{"formula": "cubic Laves phase ScAl2", "xc": "DFT (PBEsol)", "volume [Å³/atom]": 18}
{"formula": "Bi3SbSe3Te3", "sg": "Cm, #8", "xc": "SevenNet-l3i5 (machine-learned potential)", "volume [Å³/atom]": 33}
{"formula": "tetragonal perovskite SrZrO3", "case": "-1.6% strain applied along the [001] axis", "lab value": "unstrained SrZrO3 (Pnma): volume = 13.79 Å³/atom (diffraction)", "xc": "MACE-MPA-0 (machine-learned potential)", "volume [Å³/atom]": 14}
{"formula": "AuSi4", "sg": "Ccce", "xc": "PET-OMat-S (machine-learned potential)", "volume [Å³/atom]": 16}